* Co3PdNi2 (P3m1), (11-20) face, 3.8 Å thick: SOGGA work function 4.5 eV
* VMo3 (Fm-3m), Ti incorporated on the vanadium sublattice, 1 out of 8: GGA-PBEsol density of states within about 0.4 eV of the Fermi level 0.567 states/eV per atom
* Ca4IrCu (C2/c), (001) surface, 8.0 Å film: r²SCAN mean distance to the nearest neighbour 2.788 Å, distance between the film's outermost nuclei 6.242 Å, shortest distance between two atoms 2.706 Å
* Zr6IrSn2 (P-62m): DFT-LDA density of states within about 0.4 eV of the Fermi level 1.029 states/eV per atom
* Pt12PdIn3 (P4/mmm), neutral missing In atom (site 2 of 2), simulation box of 32 atoms: r²SCAN mean outward shift of the defect site's first shell of neighbours -0.062 Å, largest shift of a host atom 0.109 Å
* TaIrZn2 (I-4m2), (100) face, 10.4 Å thick: vdW-DF-C09 (remark: doubtful: it includes the strain energy of another functional's geometry) surface energy 2.8 J/m²
* TaWIr6 (P-6m2), neutral H interstitial, 24-atom cell: DFT-LDA density of states within about 0.4 eV of the Fermi level 0.462 states/eV per atom
* Heusler TaCo2Al: HSE12s density of states within about 0.4 eV of the Fermi level 0.296 states/eV per atom, spin polarisation near the Fermi level -30.27 %, largest spin moment on one atom 1.754 μB [measured: ordered moment 0.75 μB (for Co)]
* ZrSn3S4Se4 (C2/m): MACE-MPA-0 (machine-learned potential) bulk modulus 30 GPa
* K3Ba6BiSb2O3 (C2/m): SevenNet-l3i5 (machine-learned potential) shear modulus (Hill average) 16.26 GPa, Young's modulus (Hill average) 42.45 GPa, highest zone-centre vibration of the computed cell 248.2 cm⁻¹, energy of mixing from KBa2BiO and KBa2SbO in the P4/mmm structure 0.197 meV/atom, Poisson's ratio (Hill average) 0.305, longitudinal speed of sound in a polycrystal 3.401 km/s
* Ti3Mo2Al (P4/mmm), (101) surface, 12.1 Å film: HSE (remark: doubtful: it includes the strain energy of another functional's geometry) surface energy 2.5 J/m²
* Sc4TeSe3 (Pmmm): MS-B86bl density of states within about 0.4 eV of the Fermi level 0.623 states/eV per atom
* AuGa (Pnma), (110) face, 9.3 Å thick: HSE (remark: doubtful) density of states within about 0.2 eV of the Fermi level 0.216 states/eV per atom
* CaLaCuTe3 (P2_1/m), (001) face, 9.6 Å thick: HSE surface energy 0.2 J/m²
* Zr6MnSn2 (P-62m): PBEsol+DMFT calculated band gap 0.0 eV
* InAlPSb (R3m), neutral missing P atom (next to 3 Al and 1 In), simulation box of 32 atoms: GGA-PBEsol (remark: doubtful) net spin moment of the cell 0.432 μB, largest spin moment on one atom 0.053 μB
* VSiSb (P4/nmm), Mo incorporated on the vanadium sublattice, 1 out of 8: r²SCAN substitution energy 0.3 eV
* Sc2Se3 (Fddd), (010) surface, 10.7 Å film: HISS calculated smallest direct gap 2.158 eV [measured: bulk Sc2Se3 (Fddd): band gap 2.13 eV]
* Ta3Ni2 (I4/mmm), neutral missing Ta atom (13-fold site), simulation box of 25 atoms: GGA-PBEsol density of states within about 0.4 eV of the Fermi level 0.881 states/eV per atom
* Mg2NbRh4In (P4/mmm), neutral antisite In on the Nb sublattice, simulation box of 32 atoms: HSE density of states within about 0.4 eV of the Fermi level 0.182 states/eV per atom
* SrCuCo2F8 (Cmmm): HISS net moment 0.6 μB per atom
* WSSe (Pmma), nanosheet, 1 ML: rev-vdW-DF2 calculated smallest direct gap 1.667 eV [measured: WSSe (alloy, P63/mmc): optical gap 1.77 eV (1 layer, micro-photoluminescence peak)]
* α-mercury sulfide, Cr incorporated on the Hg sublattice, 1 out of 12: HSE (remark: doubtful: it includes the strain energy of another functional's geometry) substitution energy -0.9 eV
* Ti5Zn2Al (I4/mmm), (100) face, 4.0 Å thick: PET-MAD-S 1.6 (machine-learned potential) surface energy 1.9 J/m²